Calculated properties

crystal  symmetry  theory  remark  result  observed
Ir2S3  Pbcn  r²SCAN  -  formation energy from the elements -0.51 eV atom⁻¹  formation enthalpy = -234 kJ/mol
half-Heusler TiCoSn  -  r²SCAN0  -  cell length a 6.015 Å  a = 5.997 Å (diffraction)
1T-CrTe2  P-3m1  r²SCANh  in its own antiferromagnetic order  net magnetic moment μ 0.00 Bohr magnetons per atom  saturation moment per atom = 0.5667 μB
KInS2  #15  GGA-PBEsol  -  cell length a 10.989 Å; b 10.980 Å; unit cell dimension c 15.033 Å; ∠(a, c) 101.46 °  -
α-As2Te3  C2/m  LAK  -  formation energy from the elements 0.06 eV atom⁻¹  formation enthalpy = -37.7 kJ/mol (monoclinic, 298.15 K)
HoAu3  Pmmn  BLYP  -  cell length a 5.129 Å; b 6.511 Å; unit cell dimension c 5.168 Å  a = 4.966, b = 6.06, c = 5.086 Å (diffraction, on the paper's own axes)
half-Heusler hafnium nickel tin  -  vdW-DF2  -  polycrystalline shear modulus G 62.4 GPa; E_iso 156 GPa; Poisson's ratio (polycrystalline average) 0.253; C11 191 GPa; C12 62.8 GPa; C13 62.8 GPa  shear modulus = 65.9 GPa (half-Heusler, isotropic polycrystal, printed as c44, RUS), Young's modulus = 161.1 GPa (half-Heusler, polycrystal, hot-pressed, RUS), Poisson's ratio = 0.223 (half-Heusler, polycrystal, RUS)
alpha-gallium arsenate  -  GGA-PBE  -  C33 84.1 GPa; C44 28.1 GPa; C66 16.6 GPa  C33 = 103.5 GPa (single crystal, Brillouin spectroscopy), C44 = 30.7 GPa (single crystal, Brillouin spectroscopy), C66 = 19.2 GPa (experiment quoted from Cambon et al.)